Within HSE06@PBE, the (11-20) surface of SnGe2SeTe2 (P3m1) (4.2 Å film) is found to have a calculated smallest direct gap of 1.121 eV.
Within revPBE, a freestanding sheet of 1T-HfS<sub>2</sub> (P-3m1) (2L) is found to have an EA of 5.05 eV.
Within PET-OMAD-S (machine-learned potential), a neutral B vacancy in LiB2C4 (Cmmm) (28-atom cell, from the pure elements) is found to have a formation energy of 4.24 eV.
MgSnZn<sub>6</sub>O<sub>8</sub> (magnesium tin zinc oxide) (Cm) was studied in PBEsol, where its electronic density of states near the Fermi level (within about 0.4 eV) equals 0.038 states/eV per atom.
A neutral Pd-on-Ge antisite (next to 6 Ni and 2 Si) in PdNi7Ge4Si4 (Pm) (32-atom cell) was studied in r2SCAN+rVV10+SOC, where its electronic density of states near the Fermi level (within about 0.4 eV) equals 0.305 states/eV per atom.
Within PBE, the (10-10) surface of GaAl<sub>2</sub>B<sub>3</sub>N<sub>3</sub>P<sub>3</sub> (P31m) (d<sub>slab</sub> = 4.8 Å) is found to have a surface energy of 1.33 J/m².
Within r2SCAN+D3(BJ), a neutral missing Si atom (site 4 of 7) in ordered Sn<sub>0.125</sub>Si<sub>0.875</sub>C (Pm) (32-site supercell, all Δμ = 0 relative to the elemental phases) (remark: doubtful: it includes the strain energy of another functional's geometry) is found to have a formation energy of 7.21 eV.
The (001) surface of ordered Sn<sub>0.5</sub>Ge<sub>0.5</sub>O<sub>2</sub> (P-42<sub>1</sub>m) (d<sub>slab</sub> = 12.2 Å) was studied in r2SCAN, where its calculated smallest direct gap equals 0.517 eV.
Within PBEsol, a neutral missing Nb atom (3-fold site) in Ta<sub>2</sub>NbN<sub>3</sub> (tantalum niobium nitride) (P3) (36-site supercell, all Δμ = 0 relative to the elemental phases) is found to have a formation energy of 4.79 eV.
Mo2ReS6 (Cm) was studied in rev-vdW-DF2 (remark: doubtful), where its electronic density of states near the Fermi level (within about 0.4 eV) equals 0.417 states/eV per atom.
Within PET-MAD-S 1.6 (machine-learned potential), intermetallic TaVRu<sub>2</sub> (P4/mmm) is found to have an E<sub>f</sub> of -0.33 eV per atom.
The (11-20) surface of CrNiTe<sub>2</sub> (chromium nickel telluride) (P-3m1) (d<sub>slab</sub> = 8.0 Å) was studied in PBEsol (remark: doubtful: it includes the strain energy of another functional's geometry), where its surface energy equals 0.64 J/m².
Within PBE, a (001)-oriented film of intermetallic Ru<sub>2</sub>Al<sub>3</sub> (thickness of about 14 Å, with substitution of the outermost Al by Ti) is found to have a calculated bandgap of 0.00 eV.
Sb substituting for Mg in double perovskite Ba2MgWO6 (Fm-3m) (1 in 4) was studied in r2SCAN, where its energy of substitution equals 7.13 eV.
The (100) surface of tetragonal SrTiO3 (I4/mcm) (8.2 Å film) was studied in PBEsol, where its IP equals 6.21 eV. Experiment gives SrTiO3 (cubic perovskite, Pm-3m) an ionisation energy of 7.5 eV ((001) face, photoelectron spectroscopy).
Within optB88-vdW, a (11-20)-oriented film of BAlN<sub>2</sub> (about 9 Å thick, orientation given in the ordered crystal's axes, with antimony in place of the outermost aluminum) is found to have an EA of 1.94 eV.
The (001) surface of rutile VO<sub>2</sub> (d<sub>slab</sub> = 7.0 Å) was studied in PBE+U (remark: doubtful), where its EA equals 4.92 eV.
Within PBE, a neutral missing Ni atom in PdNiSi<sub>2</sub> (palladium nickel silicide) (P2<sub>1</sub>/m) (supercell of 32 atoms) is found to have an average outward movement of the atoms coordinating the defect site of -0.097 Å and a maximum displacement of a host atom from its unrelaxed position of 0.215 Å.
Within PBE+D3(BJ), a freestanding sheet of HfSSe (P3m1) (number of layers: 1) is found to have a cleavage energy of 0.41 J/m².
Within Stillinger-Weber (force field), Zn<sub>10</sub>S<sub>6</sub>TeSe<sub>3</sub> (P1) is found to have a volume per atom of 21.7 Å³/atom.
Si replacing C in Nb<sub>5</sub>C<sub>2</sub>N<sub>3</sub> (P-6m2) (1-in-8 replacement) was studied in PBEsol, where its electronic density of states near the Fermi level (within about 0.4 eV) equals 0.458 states/eV per atom.
I replacing S (site 1 of 5) in ordered Mg<sub>0.8</sub>Cd<sub>0.2</sub>S (R3m) (6.67% I-doped) was studied in LDA, where its calculated widest gap in the density of states around E<sub>F</sub> equals 1.638 eV and its calculated HOMO-LUMO energy gap ΔE<sub>HL</sub> equals 0.000 eV.
The (110) surface of zinc-blende ZnS (F-43m) (15.1 Å film) was studied in PBE, where its calculated smallest direct gap equals 2.403 eV. Measurements on bulk ZnS (sphalerite, F-43m) find a band gap of 3.6 eV (at Γ).
Within PBEsol, the (11-20) surface of PtSeTe (P3m1) (d<sub>slab</sub> = 11.8 Å) is found to have a surface energy of 0.96 J/m².